At the PET-OMat, harmonic (on a structure that the potential relaxed and DFT didn't) level, Li7Np2N6 in Cmmm shows a frequency of the softest zone-centre optic mode with a machine-learning interatomic potential (negative when imaginary) of 88 1/cm, a MLIP highest zone-center phonon frequency without the non-analytical correction of 679 1/cm, a minimum phonon frequency over cell-doubling q-points with a machine-learned interatomic potential (negative values denote imaginary frequencies) of 19 1/cm, a largest imaginary phonon frequency from a machine-learning potential (given as negative, 0 if none) of 0 1/cm, a maximum phonon frequency (machine-learning potential) of 701 1/cm and a mean phonon frequency ⟨ω⟩ (MLIP) of 324 1/cm.
At the PBE with spin-orbit coupling, by independent particles and with the shift to HSE06's gap level, Cs3Ag3Bi2 in R-3m (gap: HSE06, wavelength: 589, thickness: 500) shows an IPA optical dielectric constant including spin-orbit interaction of 8.98.
Measurements on K2ZnTe2 (Ibam) find a band gap of 3.0 eV (powder, optical). At the G₀W₀@HSE06 level, K2ZnTe2 in I4/mmm (start: HSE06) shows a smallest direct quasiparticle gap from G0W0 on top of HSE06 of 3.89 eV and a minimum direct gap minus fundamental gap (G0W0 on HSE06) of 0.20 eV.
At the r²SCAN+U level, Ga2V3O8 in C2/m shows a maximum on-site magnetic moment of 1.49 μ_B, a magnetisation μ0M of 0.00 T and an energy of the lowest non-ferromagnetic order relative to the ferromagnetic state of -2 meV per magnetic atom.
At the r²SCAN level, Li5Nd4LuSe2S8 in P-1 shows a heat of formation of -2.02 eV/atom.
According to r²SCAN, SrSiN2 in P21/c has a heat of formation of -1.39 eV/atom.
At the r²SCAN level, SrMg2Hf3N6 in C2/m shows a volume of 12.5 Å3/atom.
At the r²SCAN level, Zr2MnSi2 in P4/mbm shows a net magnetic moment μ of 0.54 μ_B/atom.
According to r²SCAN, Cu2MgAl2Te5 in Cm has a calculated density of 4.90 g/cm³ and a cohesive energy (E_coh) of 3.33 eV/atom.
According to r²SCAN, HfNi4B in P6/mmm has a rigidity modulus of 99 GPa and a modulus of elasticity of 258 GPa.
At the r²SCAN level, ErS2 in I4/mcm (remark: 4f moments left out; the magnetic order is undecided) shows a maximum on-site magnetic moment of 0.09 μ_B, a magnetisation μ0M of 0.05 T, a magnitude of the spin polarization at the Fermi level of 17 % and an energy of the lowest non-ferromagnetic order relative to the ferromagnetic state of 1 meV per magnetic atom.
According to r²SCAN+rVV10, CsLi2Br3 in Cmcm has a theoretical electronic band gap of 5.27 eV.
At the r²SCAN+U fit to orders, Monte Carlo level, CrTi2O6 in C2/m (transition: Curie) shows a Curie point from a fit to magnetic orderings of 87 K.
Experiment gives MnP (Pnma) a saturation moment per atom of 0.65 μB (single crystal, 0 K). According to r²SCAN, manganese monophosphide (MnP) in P4/nmm has a net magnetic moment μ of 0.00 μ_B/atom.
According to r²SCANh, KUS2 in R-3m has a heat of formation of -1.99 eV/atom.
As measured, MoF3 (rhombohedral VF3 type, R-3c) has an ordered moment of 3 μB (for Mo, approximate, neutron diffraction). According to r²SCAN, molybdenum(III) fluoride (MoF3) in I4/mmm has a maximum on-site magnetic moment of 1.17 μ_B, a magnetisation μ0M of 0.00 T and an energy of the lowest non-ferromagnetic order relative to the ferromagnetic state of -164 meV per magnetic atom.
According to HSE06, TlPb3BiO5 in P4/nmm has a theoretical minimum vertical gap between the valence and conduction bands of 0.60 eV.
At the r²SCAN level, Pm2Zn6Si3 in P-62m shows a heat of formation of -0.46 eV/atom.
According to PBE, CsPb2F5 in I4/mcm has a calculated density of 6.09 g/cm³, a signed distance to the hull of all other phases (positive above) of 47 meV/atom and a cohesive energy (E_coh) of 3.96 eV/atom.
At the r²SCAN+U level, MnGeCl4 in Fdd2 shows a volume of 24.3 Å3/atom.
According to r²SCAN, AuSn2As2 in R-3m has a volume of 24.4 Å3/atom.
According to r²SCAN+rVV10, KAgCuF4 in I-4m2 has a net magnetic moment μ of 0.00 μ_B/atom.
According to r²SCAN, SrOs2As2 in I4/mmm has a volume of 20.2 Å3/atom.
According to HSE06, Cs3MgCl5 in I4/mcm has a theoretical electronic band gap of 5.99 eV.